Q: What does PET-OMat-S (machine-learned potential) give for Ti2NbV2Fe (No. 12) (biaxial ε∥ = -1.5%, (100) plane)?
A: The volume per atom is 15.1 Å³/atom.

Q: What does DFT-HSE06 give for Ba3Sb2O8 (No. 166) (biaxial ε∥ = +1.2%, (0001) plane)?
A: The volume per atom is 17.9 Å³/atom.

Task: estimate the DFT-PBEsol result for Nb5Pt (No. 65).
Answer: enthalpy of formation -0.25 eV atom⁻¹

Q: What does PET-OMAD-S (machine-learned potential) give for La4Mg3Ga (R-3m) (at 1 GPa)?
A: The volume per atom is 27.9 Å³/atom.

Task: estimate the DFT-PBEsol result for RhGeO4 (No. 65) (-1% strain applied along the [010] axis) (remark: without LO-TO splitting).
Answer: highest Γ-point phonon frequency 816 1/cm

Q: What does DFT-r2SCAN give for Ti2IrAl5 (No. 21)?
A: The calculated bandgap is 0.00 eV.

Task: estimate the PBEsol+SOC result for Sn2ZrS3Se3 (P3m1) (at 1 GPa).
Answer: calculated bandgap 0.44 eV

Q: What does TM give for Mn9CoPt2 (No. 164) (remark: not the ground state)?
A: The DOS near EF (about ±0.4 eV) is 1.091 states/eV per atom, the spin polarization P close to the Fermi level is 7.70 % and the largest single-site spin moment (m_max) is 1.445 Bohr magnetons.

Task: estimate the mTASK result for Hf2ZrSSe5 (No. 8) (biaxial ε∥ = -2%, (001) plane).
Answer: calculated smallest valence-to-conduction band gap at the same k-point 2.084 eV

Q: What does CAM-B3LYP give for Ag2CO3 (No. 11) (under an applied pressure of 5 GPa)?
A: The calculated smallest valence-to-conduction band gap at the same k-point is 6.079 eV.

Task: estimate the DFT-PBEsol result for MgAgSe2O6 (C2/m).
Answer: lowest optical-branch frequency at the BZ center (negative for an imaginary mode) 98.70 1/cm

Q: What does DFT (LDA) give for RbAgTe (P-6m2) (remark: doubtful: the gap is so narrow that the bands may be inverted)?
A: The harmonic average of the effective mass of holes over crystal directions is 0.215 mₑ.

Task: estimate the r2SCAN+D3(BJ) result for AsOF (No. 2).
Answer: calculated smallest valence-to-conduction band gap at the same k-point 4.133 eV

Q: What does PET-OMat-S (machine-learned potential) give for MnAlIn (No. 74) (remark: not the ground state)?
A: The G_Hill is 55.85 GPa, the E_VRH is 140.2 GPa, the highest zone-center phonon frequency of the computed cell is 318.1 1/cm, the mixing enthalpy with respect to P4/mmm MnAl2 and P4/mmm MnIn2 is 79.81 meV per atom, the ν_VRH is 0.255 and the polycrystalline longitudinal elastic wave velocity vl is 5.369 km/s.

Task: estimate the r2SCAN+rVV10 result for La2O3 (R-3).
Answer: calculated smallest valence-to-conduction band gap at the same k-point 4.158 eV
As measured, La2O3 (C-form, Ia-3) has an optical gap of 5.6 eV (film, onset of strong absorption, UV absorption edge).

Q: What does r2SCAN+D4 give for Rh2O3(II)-type In2O3 (+1.5% strain applied along the [010] axis)?
A: The volume per atom is 12.3 Å³/atom.
As measured, unstrained In2O3 (R-3c) has a volume of 12.61 Å³/atom (diffraction).